Simulation summary

HSEsol predicts that ordered GeS₀.₂Se₀.₂Te₀.₆ in Cm (+3% uniaxial deformation along [010]) has a calculated band gap E_g of 0.7 eV.
HSE06@PBE gives K₄SbTaO₆ in P3 (-1.5% uniaxial deformation along [0001]) a calculated band gap E_g of 4.3 eV.
PBE+D3 predicts that CsBiF₆ in R-3 has a calculated band gap E_g of 2.9 eV.
PBE predicts that Ni3Al4 in C2/m (-0.8% uniaxial strain along [100]) has a calculated band gap E_g of 0.0 eV.
PBE predicts that ordered Cd₂P₃I₀.₅Cl₀.₅ in C2 ((010) plane strained biaxially by +1.6%) has a calculated band gap E_g of 1.1 eV.
r2SCAN predicts that CaAl₂HfO₆ in R32 (at 7.5 GPa) has a calculated band gap E_g of 4.6 eV.
optB86b-vdW predicts that HfTi2ZrSi4 in Pmmm (on the lattice of HfTi2VSi4) has a calculated band gap E_g of 0.0 eV.
r2SCAN+rVV10 gives CuSnO3 in R32 a calculated band gap E_g of 0.0 eV.
PBE gives Zr₃Te₂S in R32 ((0001) biaxial strain, ε_∥ = +1.6%, ε_⊥ = 0) a calculated band gap E_g of 0.0 eV.
When LiF (Fm-3m) is measured, the band gap is 14.2 eV (single crystal, direct). LDA predicts that LiF has a calculated band gap E_g of 9.8 eV.
HSE06 gives In₃AsSb₂ in Imm2 ((001) plane strained biaxially by +0.75%) a calculated band gap E_g of 0.2 eV.
As measured, Si3N4 (amorphous) at ambient pressure has a band gap of 5.0 eV (298 K). HSE06@PBE gives beta-Si₃N₄ in P6₃/m (at 8 GPa) a calculated band gap E_g of 5.9 eV.
LDA gives VMn3O8 in Pmmm (+0.5% biaxial strain in the (010) plane) a calculated band gap E_g of 0.0 eV.
Experiment gives unstrained HgI2 (P42/nmc) a band gap of 2.13 eV. PBEsol0 gives red HgI₂ ((001) plane strained biaxially by -2.4%) a calculated band gap E_g of 2.7 eV.
PBE0+D3(BJ) predicts that InScAl₂O₆ in P2₁/c has a calculated band gap E_g of 5.0 eV.
r2SCAN predicts that Fe3P in I-4 has a calculated band gap E_g of 0.0 eV.